TPSSh predicts that KInTe2 (I-4m2) has a calculated smallest direct gap of 1.507 eV. OFR2 predicts that LaAuSn intermetallic (P6<sub>3</sub>mc) ((0001) biaxial strain, ε = +2%) (remark: doubtful: the average over energy may be far from the value at the Fermi level itself, and can even change the other way) has a DOS within ~0.2 eV of E<sub>F</sub> of 0.213 states/eV per atom. PBEsol predicts that Zr<sub>4</sub>Mo<sub>4</sub>Al<sub>3</sub>Ga intermetallic (Amm2) has an atomic volume of 17.7 Å³ per atom. PBEsol predicts that Ca2CdO3 (Immm) has a minimum optical phonon frequency ω<sub>min</sub> at the Γ point (imaginary modes negative) of 117.0 cm⁻¹, an average high-frequency dielectric constant of 4.528 and a directionally averaged long-wavelength refractive index of 2.128. WC predicts that C<sub>4</sub>HfSiV<sub>2</sub> (P3m1) (in the HfCr<sub>2</sub>SiC<sub>4</sub> lattice) has a calculated E<sub>g</sub> of 0.00 eV. HSE12 predicts that the tungsten iron silicide WFe<sub>3</sub>Si<sub>2</sub> (P4/mmm) (+1.5% axial strain along [100] at fixed cross-section) has a minimum optical phonon frequency ω<sub>min</sub> at the Γ point (imaginary modes negative) of 100.4 cm⁻¹. DD-RSH-CAM gives AlBGa<sub>2</sub>P<sub>4</sub> (Amm2) (-4.5% axial strain along [010] at fixed cross-section) a calculated smallest direct gap of 1.458 eV. r2SCAN+D3(BJ) predicts that the scandium sulfide Sc<sub>2</sub>S (P4/nmm) ((100) biaxial strain, ε = -0.75%) has a DOS within ~0.2 eV of E<sub>F</sub> of 0.671 states/eV per atom, a strain energy per atom of 0.925 meV/atom and an average in-plane stress (tensile positive) of -1.016 GPa. When unstrained ZnGeAs2 (I-42d) is measured, the highest zone-centre phonon is 276 cm⁻¹ (room-temperature micro-Raman). SevenNet-0 (machine-learned potential) predicts that chalcopyrite zinc germanium diarsenide (-3% axial strain along [100] at fixed cross-section) (remark: without LO-TO splitting) has a highest phonon wavenumber at q = 0 (without LO–TO splitting) of 234 cm⁻¹. r²SCAN predicts that INZn<sub>2</sub> (P6<sub>3</sub>/mmc) (0.5 GPa) has an atomic volume of 16.5 Å³ per atom. rVV10 predicts that Ga<sub>4</sub>SSe<sub>3</sub> (P6<sub>3</sub>mc) has a calculated E<sub>g</sub> of 0.51 eV. HSE06 gives Mg3BN3 (P63/mmc) (+1.6% biaxial strain in the (10-10) plane) a calculated smallest direct gap of 2.580 eV, a strain energy per atom of 3.842 meV/atom and an average in-plane stress (tensile positive) of 3.074 GPa. TPSS gives CaCdF4 (P4/mmm) (remark: doubtful: it includes the strain energy of another functional's geometry) a CaF<sub>2</sub>–CdF<sub>2</sub> mixing energy (Fm-3m endmembers as reference) of 1.429 meV/atom. PBEsol predicts that Mn5Si (Cmmm) (at 2 GPa) (remark: without LO-TO splitting) has a highest phonon wavenumber at q = 0 (without LO–TO splitting) of 395 cm⁻¹. PBEsol gives chalcopyrite zinc silicon nitride a harmonic mean of the directional hole effective masses of 1.179 m_0, a G<sub>H</sub> of 120.3 GPa, a Young's modulus E in the Hill approximation of 303.4 GPa, a C<sub>11</sub> of 314.4 GPa and a C<sub>12</sub> of 149.1 GPa. r²SCAN predicts that Li2ZnIn2Se4S (Cm) has a speed of sound (shear waves, polycrystal) of 2.031 km/s and a Debye temperature from elastic constants of 231.9 K.